Formula; Symmetry; System; expt.; Functional; Remark; Magnetization M [μ_B/atom]
MnRuAs; P-62m; at 6 GPa; MnRuAs (P-62m) at ambient pressure: net moment = 1.32 μB/atom (from the saturation magnetisation); r2SCAN; -; 1.35
cobalt nickel platinum silicide (Co2Ni2PtSi3); Pm; with the lattice vectors of Co2Ni2GeSi3; -; RPBE; -; 0.20
WReTe4; P-6m2; -; -; r2SCAN; -; 0.16
FePtO3; Cmcm; at 4 GPa; -; rev-vdW-DF2; -; 0.80
iron gallium telluride (FeGa2Te4); P-42m; -; -; r2SCAN; not the ground state; 0.57
LiNiP2O7; C2; +0.8% biaxial strain in the (100) plane; -; HSEsol; -; 0.09
Ni4FeRu3; R-3m; at 5 GPa; -; RPBE; -; 0.57
chromium bromide (CrBr2); P-1; biaxially strained by -0.5% in the (001) plane; -; LDA; -; 0.00
rhombohedral double perovskite Ba2IrLaO6; -; biaxially strained by -2.4% in the (0001) plane; -; PBE; -; 0.20
FeCoNi; I4mm; at 4 GPa; Fe0.3333Co0.3333Ni0.3333 (alloy, Fm-3m) at ambient pressure: saturation moment per atom = 1.7 μB (5 K, SQUID magnetometry); PBEsol; -; 1.62
L12 Fe3Pt; -; uniaxial strain ∥ [001]: +1%; unstrained Fe0.75Pt0.25 (alloy, Fm-3m): saturation moment per atom = 2.2 μB (magnetization); LDA; -; 1.88
vanadium tungsten nitride (VWN2); R-3m; with the lattice vectors of ZrWN2; -; AM05; -; 0.38
CoO5SbSr2; Ima2; -; -; PBE+U; -; 0.00
Ti-Ta-Nb-Co compound TiTa2NbCo8; R3m; -; -; r2SCAN; -; 0.96
Co3InN; Pm-3m; -1% uniaxial strain along [111]; -; RPBE; -; 0.60
CaCu5-type Co5La; -; biaxially strained by +1.6% in the (11-20) plane; unstrained Co5La (P6/mmm): saturation moment per atom = 1.22 μB; PBE; -; 1.15